Calculated properties

GeC11 in No. 187; rev-vdW-DF2; calculated density 2.736 g/cm³; ⟨dNN⟩ 1.530 Å; a 2.649 Å; lattice parameter c 20.44 Å; mean distance d_avg of the 3 nearest atoms from the Ge site 1.530 Å
WTaS4, atomically thin sheet, in-plane strain: +3%, biaxial; PET-OMAD-S (machine-learned potential); energy difference ΔE with respect to the unstrained lattice 24.58 meV atom⁻¹; mean normal membrane stress (tension positive) 4.172 N/m
B2NAs in No. 115, (110)-plane biaxial strain: +1%, cell clamped out of plane; GFN1-xTB (tight binding); minimum optical phonon frequency ω_min at the Γ point (imaginary modes negative) 305.6 cm⁻¹
Fe3Y4B6 in No. 166; PBE; calculated band gap on the k-point mesh, which may exceed the true gap (0 if below 0.1 eV) 0.00 eV
InAs in Pmmn; LDA; calculated bandgap energy 0.00 eV; vs experimental value: InAs (zinc blende, F-43m): band gap 0.36 eV
Si2O3H2 in R-3, +2.4% uniaxial strain along [0001]; PET-OMAD-S+D3(BJ) (machine-learned potential); volume per atom 11.7 Å3/atom; vs experimental value: unstrained Si2O3H2 (R-3): volume 12.80 Å³/atom (29 K, diffraction)
B1 ScN; r²SCAN+SOC; volume per atom 11.4 Å3/atom; vs experimental value: volume 10.94 Å³/atom (diffraction)
Ta2Hf4CN5 in No. 164; PET-OMAD-S (machine-learned potential); bulk modulus 261 GPa
CdGa2As2 in Cmmm, at 6 GPa; r²SCAN+D3(BJ); a 3.689 Å; cell parameter along the b axis 18.98 Å; lattice parameter c 2.669 Å; calculated density 7.139 g/cm³; ⟨dNN⟩ 2.568 Å; shortest Ga–neighbor distance in the first coordination shell 2.542 Å
ZnHgCdTe3 in No. 156; r2SCAN; minimum optical phonon frequency ω_min at the Γ point (imaginary modes negative) 22.59 cm⁻¹
LiPSe2 in No. 9; r²SCAN+D3(BJ); G_Hill 17.78 GPa; Young's modulus E in the Hill approximation 43.58 GPa; Hill-averaged Poisson ratio 0.226; polycrystalline longitudinal sound velocity 3.596 km/s; isotropic aggregate VS 2.141 km/s
A-type Y2O3 in P-3m1, +0.5% biaxial strain in the (0001) plane; HSE06@PBE; calculated minimum vertical band gap 6.062 eV; vs experimental value: unstrained Y2O3 (Ia-3): band gap 5.6 eV (approximate value)
WTaS3Se in No. 156; rev-vdW-DF2; volume per atom 19.3 Å3/atom
beta-Si3N4, uniaxial [0001] strain of +0.5%; CHGNet 0.3.0+D3(BJ) (machine-learned potential); volume per atom 10.4 Å3/atom; vs experimental value: unstrained Si3N4 (P63/m): volume 10.42 Å³/atom (diffraction)
orthorhombic perovskite TiCaO3, uniaxial [001] strain of +0.5%; PBEsol; longest center-to-vertex distance in the Ca coordination polyhedron 2.661 Å; mean transverse normal strain -0.138 %
TiVN2 in Pmm2; PBEsol; volume per atom 9.0 Å3/atom
HgCdSTe in No. 156; PBEsol (remark: doubtful); G_Hill 12.20 GPa; Young's modulus E in the Hill approximation 33.73 GPa; elastic stiffness c11 62.88 GPa; elastic stiffness c12 41.90 GPa; elastic stiffness c13 34.08 GPa; elastic stiffness c33 83.19 GPa
NbP in No. 109; PET-OMAD-S (machine-learned potential); volume per atom 15.6 Å3/atom
wurtzite ZnS in P63mc, -3% uniaxial strain along [1-100]; PBE; εs 9.1; vs experimental value: unstrained ZnS (F-43m): static permittivity 8.9 (300 K, oscillator fit to infrared reflectivity)
Li3LaPAs in P3m1; PW91 (remark: doubtful: it includes the strain energy of another functional's geometry); heat of formation -1.05 eV/atom
Sn2Ge2SSe3, atomically thin sheet; HSEsol; calculated minimum vertical band gap 1.558 eV
Ga4P2AsSb in No. 25; PBEsol (remark: doubtful); orientationally averaged effective hole mass (harmonic average) 0.110 m₀
cubic SnCsBr3 in No. 221, +2% axial strain along [110] at fixed cross-section; PBE+D3(BJ); orientationally averaged effective hole mass (harmonic average) 0.061 m₀; energy difference ΔE with respect to the unstrained lattice 1.534 meV atom⁻¹; uniaxial normal stress (compression negative) 0.640 GPa
WSi2 in No. 123; RPBE; minimum optical phonon frequency ω_min at the Γ point (imaginary modes negative) 193.1 cm⁻¹